Task: estimate the r2SCAN0 result for cadmium gallate (#111) ((001) in-plane biaxial strain of +1.2%).
Answer: calculated smallest valence-to-conduction band gap at the same k-point 4.127 eV
Experiment gives unstrained CdGa2O4 (Fd-3m) a band gap of 3.5 eV (powder, diffuse reflectance).

Task: estimate the DD-r2SCANH result for Sn2HfSiO6 (#146).
Answer: calculated smallest valence-to-conduction band gap at the same k-point 4.977 eV

Q: What does GW (G0W0@HSE06) give for CdAl2Te4 (#111)?
A: The calculated smallest valence-to-conduction band gap at the same k-point is 2.677 eV.

Q: What does HSEsol give for GaAl5N3P3 (#156)?
A: The calculated smallest valence-to-conduction band gap at the same k-point is 0.157 eV.

Q: What does r2SCAN+D3(BJ)-ATM give for K2PdO2 (#36)?
A: The calculated smallest valence-to-conduction band gap at the same k-point is 1.897 eV.

Q: What does HISS give for Ga8As5Sb3 (R3m) (on the lattice of Al8As5Sb3)?
A: The calculated smallest valence-to-conduction band gap at the same k-point is 0.395 eV.

Q: What does r2SCAN50 give for Ba3In2O6 (I4/mmm) (+2% uniaxial strain along [110])?
A: The calculated smallest valence-to-conduction band gap at the same k-point is 5.649 eV.

Task: estimate the HSE06 result for Cs4Br2IClF4 (#38).
Answer: calculated smallest valence-to-conduction band gap at the same k-point 3.787 eV